Simulation summary

| Compound | Space group | System | Method | Remark | Result | experiment |
|---|---|---|---|---|---|---|
| LaRb3Sb2 | Ibam, orthorhombic | - | r²SCAN+rVV10 | - | volume 48.2 Å³/atom | - |
| PdLi2Cl4 | C2/m, monoclinic | - | r²SCAN+rVV10 | - | magnetic moment 0.00 μB/atom | - |
| hexagonal AlPdY | P-62m, hexagonal | - | GGA-PBEsol | - | magnetic moment 0.00 μB/atom | - |
| PtPdNa | Imma, orthorhombic | - | r²SCAN | - | formation energy -0.31 eV/atom | - |
| ZrMn5Si8O24 | P2, monoclinic | - | r²SCAN+U+rVV10 | the magnetic order is undecided | magnetic moment 0.61 μB/atom | - |
| Be3CuNa2P3 | P6_3mc, hexagonal | - | r²SCAN+rVV10 | - | magnetic moment 0.00 μB/atom | - |
| Pd8Se | Cmmm, orthorhombic | - | GGA-PBE | - | magnetic moment 0.00 μB/atom | - |
| Li4AgI5 | I-4 | - | HSEsol | - | volume 32.1 Å³/atom | - |
| SnRb2Sb2 | Ibam, orthorhombic | - | HSE | - | calculated band gap 1.18 eV | - |
| InMnCaO4 | Imma, orthorhombic | - | r²SCAN+U+rVV10 | - | volume 13.2 Å³/atom | - |
| Cs3TlTeS | P-1 | - | optB86b-vdW | - | volume 41.0 Å³/atom | - |
| BeCaSiO4 | P1, triclinic | - | r²SCAN | - | volume 11.0 Å³/atom | - |
| scandium oxide chloride | Pmmn, orthorhombic | - | r²SCAN+rVV10 | - | formation energy -3.33 eV/atom | formation enthalpy = -957.3 kJ/mol, or -3.307 eV/atom (298 K) |
| NbLiN2 | P3m1, trigonal | - | r²SCAN | - | density 4.76 g/cm³; energy above competing phases 71 meV/atom; cohesive energy 5.47 eV/atom | - |
| BiLaNa2Te4 | C2/m, monoclinic | - | HSE06+D3 | - | formation energy -1.11 eV/atom | - |
| NaCuS | Pnma | - | r²SCAN | - | calculated band gap 1.61 eV | - |
| orthorhombic lithium indium disulfide | - | - | GGA-PBE | - | volume 23.4 Å³/atom | volume = 22.43 Å³/atom (diffraction) |
| Mn2CsNS | I4mm, tetragonal | - | r²SCAN+rVV10 | - | volume 19.9 Å³/atom | - |
| sulfur(II) bromide | P3_1, trigonal | - | r²SCAN+D4 | - | calculated least direct gap 1.94 eV | - |
| Y2CaO4 | Fd-3m, cubic | - | GGA-PBE | - | density 4.17 g/cm³; energy above competing phases 37 meV/atom; cohesive energy 6.61 eV/atom | - |
| TiPdF8 | C2, monoclinic | - | r²SCAN+rVV10 | - | energy to give off F2 1.87 eV per molecule; mass that the first step gives off as F2 6.2 % | - |
| cobalt(IV) oxide | Pnnm, orthorhombic | spin-unpolarized | r²SCAN | - | density 6.02 g/cm³; cohesive energy 4.53 eV/atom; states at Fermi level 1.274 per eV per atom | - |
| Be3SiB2 | Ia-3, cubic | - | r²SCAN+rVV10 | - | density 2.49 g/cm³; cohesive energy 4.91 eV/atom | - |
| Bi2Au3K2Cs | R-3m, rhombohedral | - | GGA-PBE | - | volume 34.7 Å³/atom | - |